Simulation summary

With HSE12, we obtain for the (100) face of CuO3Y [No. 62] (6.2 Å slab) a calculated E_gap of 2.24 eV.
Calculations on CCuNS [No. 36] with HSE06 yield a calculated E_gap of 3.49 eV. In experiments on CCuNS (beta, hexagonal (rhombohedral), R3m), the band gap is 3.6 eV (powder, UV-visible absorption).
Calculations on Ge3SSn2Te4 [No. 8] with PBEsol yield a calculated E_gap of 0.20 eV.
Calculations on a thin (10-10)-oriented layer of As2Ba3BiNa3 (roughly 7 angstroms thick, using the ordered phase's crystallographic axes, outermost barium atoms replaced by calcium) with HSE06 yield a calculated E_gap of 0.58 eV.
With r2SCAN, we obtain for Au2Al2STe3 [P1] a calculated E_gap of 1.61 eV.
Calculations on the (010) face of GeSeSnTe [No. 160] (6.3 Å slab) with HISS yield a calculated E_gap of 0.67 eV.
Calculations on the (010) face of Ag2GeS4Zn [No. 31] (13.9 Å slab) with HSE03 yield a calculated E_gap of 1.94 eV. Measurements on bulk Ag2GeS4Zn (tetragonal, I-42m) find a band gap of 2.5 eV.
Calculations on a thin (100)-oriented layer of Ta4W (slab thickness ca. 7 Å, Miller indices {210} in the underlying cubic lattice, Nb substitution at the outermost Ta positions) with rMS-RPBEl yield a calculated E_gap of 0.00 eV.
Calculations on Ba5O4 [No. 87] with OFR2 yield a calculated E_gap of 0.00 eV.
With HSE06, we obtain for alpha-AlCaF5 a calculated E_gap of 9.53 eV.
With r2SCAN+rVV10, we obtain for Ir3Co4 [R-3m] a calculated E_gap of 0.00 eV.
With HSE06, we obtain for the (101) face of AgAuIn4 [No. 123] (7.6 Å slab) a calculated E_gap of 0.00 eV.